Simulation summary

## Mn3Ge [Pm-3m], (111) surface, 4.1 Å film
WC results
remark: doubtful: it includes the strain energy of another functional's geometry
surface energy: 2.12 J/m^2

## AlB2-type TiB2 (11-20), t_film = 9.1 Å
r²SCAN results
surface energy: 4.19 J/m^2

## LiGe [I41/amd], (001) surface, 22.9 Å film
PBEsol results
nearest-neighbor distance averaged over all atoms: 2.681 Å
slab thickness d between the centres of the outermost atoms: 21.39 Å
closest atom–atom distance: 2.621 Å

## NaScPd2 [P4/mmm]
PBE results
Debye temperature (elastic): 236.6 K

## W2MoTe2S2Se2, 2D form
r²SCAN results
average electron effective mass: 0.39 m_0

## rubidium bromide (RbBr), (001) thin film, about 10 Å thick, with silver in place of the outermost rubidium
HSE06 results
ionization potential: 7.53 eV

## CdZnS2 [R3m], (11-20) surface, 6.0 Å film
PBE+D3(BJ) results
ionization potential: 5.94 eV

## HfWNi4 [C2/m], (100) surface, 7.8 Å film
PBE results
remark: doubtful: it includes the strain energy of another functional's geometry
surface energy: 2.61 J/m^2

## Ba2TiNbO6 [P4/mmm]
optB88-vdW results
electronic density of states near the Fermi level (within about 0.4 eV): 0.221 states/eV per atom

## trigonal GeBi3SbTe7 [P3m1, no. 156]
r²SCAN+rVV10 results
lattice constant a: 4.339 Å
lattice parameter c: 24.39 Å

## layered LiTiO2 [R-3m], Cl substituting for O, 1 in 14
PBE results
electronic density of states near the Fermi level (within about 0.4 eV): 0.372 states/eV per atom

## hexagonal PbSiC2 (11-20) [P6_3mc, no. 186], t_film = 8.5 Å
PBE results
theoretical bandgap energy: 0.00 eV

## layered hexagonal AlN (10-10), t_film = 11.5 Å
PBE+D3(BJ) results
CBM depth below vacuum: 2.91 eV
experiment: AlN (wurtzite, P63mc): electron affinity = 1.9 eV (298 K)

## monoclinic titanium nickel silicide (Ti3NiSi4) [Pm, no. 6], germanium replacing silicon (Ge_Si) (10-fold site), x_Ge = 25%
PBEsol results
lattice constant a: 5.019 Å
lattice parameter b: 4.030 Å
lattice parameter c: 5.736 Å
mean dopant–neighbour distance over the 10 closest atoms: 2.614 Å
ΔV_atom/V_atom: 1.760 %

## Y2TaNbO7N [P1], far pair
r²SCAN results
remark: doubtful: it includes the strain energy of another functional's geometry
E_int of the pair (< 0 for attraction): -0.026 eV

## orthorhombic KNaY4Cu2S8 [Amm2, no. 38]
PBEsol results
remark: doubtful
direction-averaged optical dielectric constant: 6.814

## tetragonal SrTiO3 (100), t_film = 8.3 Å
PBE results
CBM depth below vacuum: 3.65 eV
experiment: SrTiO3 (Pm-3m): electron affinity = 3.9 eV

## rutile TiO2 [P4_2/mnm, no. 136], nitrogen replacing oxygen (N_O), 1 out of 16
PBE0 results
theoretical electronic gap between occupied and empty levels: 2.914 eV
max. atomic spin moment ms: 0.557 Bohr magnetons

## monoclinic Mg3Cd2Be2ZnS8 [P2, no. 3]
PBEsol results
theoretical bandgap energy: 2.56 eV

## monoclinic HgMg4ZnS4Se2 [Cm, no. 8], bismuth replacing sulfur (Bi_S) (site 1 of 4), 1 out of 8
LDA results
remark: doubtful: it includes the strain energy of another functional's geometry
ΔE_sub: 3.89 eV

## γ-InSe, 2D form, 1 layer thick
r²SCAN+D3(BJ) results
CBM depth below vacuum: 4.25 eV
experiment: InSe (layered, R3m): electron affinity = 4.45 eV (few layers)

## TiGaCl6 [R3], sheet, 1 layer
rVV10 results
CBM depth below vacuum: 5.37 eV

## orthorhombic PtIrGeSi (100) [Pmn2_1, no. 31], t_film = 5.4 Å
PBE results
theoretical bandgap energy: 0.00 eV

## tetragonal lanthanum copper silicide (LaCu2Si2) [I4/mmm, no. 139], (100) surface, t_film = 6.2 Å
PBE results
electronic density of states near the Fermi level (within about 0.2 eV): 0.610 states/eV per atom